BEEF-vdW gives helvite (Be3Mn4Si3O12S) a polycrystalline shear modulus G of 45.7 GPa, an isotropic Young's modulus of 120 GPa, a ν_iso of 0.316, an elastic modulus C11 of 158 GPa, an elastic modulus C12 of 84.1 GPa and an elastic modulus C13 of 84.1 GPa. r2SCAN+rVV10 gives η′-Cu6Sn5 a polycrystalline shear modulus G of 44.8 GPa, an isotropic Young's modulus of 117 GPa, a ν_iso of 0.303, an elastic modulus C11 of 169 GPa, an elastic modulus C12 of 67.3 GPa and an elastic modulus C13 of 63.3 GPa. Experiment gives it a shear modulus of 32.68 GPa (293 K, from Young's modulus and Poisson's ratio measured in compression), a Young's modulus of 112.3 GPa (nanoindentation) and a Poisson's ratio of 0.31 (ultrasonic pulse-echo). HSE06 gives gadolinium vanadate (GdVO4) (space group I4_1/amd) a polycrystalline shear modulus G of 49.2 GPa, an isotropic Young's modulus of 131 GPa, a ν_iso of 0.332, an elastic modulus C11 of 231 GPa, an elastic modulus C12 of 42.3 GPa and an elastic modulus C13 of 84.7 GPa. BLYP gives cubic perovskite thallium manganese chloride (space group Pm-3m) a polycrystalline shear modulus G of 13.5 GPa, an isotropic Young's modulus of 35.3 GPa, a ν_iso of 0.305, an elastic modulus C11 of 46.1 GPa, an elastic modulus C12 of 22.1 GPa and an elastic modulus C13 of 22.1 GPa.